DFT results

[r²SCAN] OZn, (10-10) plane strained biaxially by -3% (remark: without LO-TO splitting): highest phonon wavenumber at q = 0 (without LO–TO splitting) = 551 cm⁻¹ [experimental value: OZn (P63mc): highest zone-centre phonon 552 cm⁻¹ (the silent B1 mode, at 10 K, by inelastic neutron scattering, on a single crystal)]
[r²SCAN] Nb2PSi (No. 99): calculated density = 6.434 g/cm3, ⟨dNN⟩ = 2.601 Å, length of lattice vector a = 3.416 Å, cell parameter along the c axis = 5.416 Å, avg. NN distance at the Nb site (14 neighbors) = 2.961 Å
[GGA-PBEsol] Ga2S3SeZn (No. 8): bulk modulus = 49 GPa
[GGA-PBEsol] AlCoCu2 (No. 47): computed band gap = 0.00 eV
[r2SCAN+D3(BJ)] H2S3SeY2 (No. 6), -0.75% uniaxial strain parallel to [010] (remark: without LO-TO splitting): highest phonon wavenumber at q = 0 (without LO–TO splitting) = 2643 cm⁻¹
[vdW-DF-cx] LiMgNaSe2 (No. 119) (remark: without LO-TO splitting): highest phonon wavenumber at q = 0 (without LO–TO splitting) = 409 cm⁻¹
[DFT-LDA] MgRh5 (No. 65): heat of formation = -0.10 eV atom⁻¹
[optB88-vdW] Li2HfCl6 (R-3), -2% uniaxial strain along [11-20]: computed band gap = 4.02 eV
[r²SCAN] Mg4ZnS2Se3 (Imm2), -1.5% biaxial strain in the (001) plane: V/N = 23.8 Å³ per atom
[GGA-PBEsol] Hg5SeTe4 (I-4): V/N = 33.3 Å³ per atom
[HSE] BaLaS2F (P4/nmm), +1% biaxial strain in the (100) plane: V/N = 26.5 Å³ per atom
[HSE06+D3] BrI2In (No. 8): calculated density = 4.171 g/cm3, ⟨dNN⟩ = 2.607 Å, length of lattice vector a = 14.56 Å, unit-cell edge length b = 4.323 Å, cell parameter along the c axis = 6.245 Å, interaxial angle β in the conventional cell = 114.7 degrees
[MACE-MPA-0 (machine-learned potential)] AuMnNNi2 (No. 123): highest phonon frequency at q = 0 for the cell used in the calculation = 548.0 cm⁻¹
[r2SCAN+D3(BJ)-ATM] double perovskite AlH6K2Li, (001) plane strained biaxially by +0.8%: total (electronic + ionic) dielectric constant = 8.7
[HSE] HfNiRh2 (No. 123): heat of formation = -0.76 eV atom⁻¹
[HSE] As2BaTi (No. 194): minimum optical phonon frequency ω_min at the Γ point (imaginary modes negative) = 66.63 cm⁻¹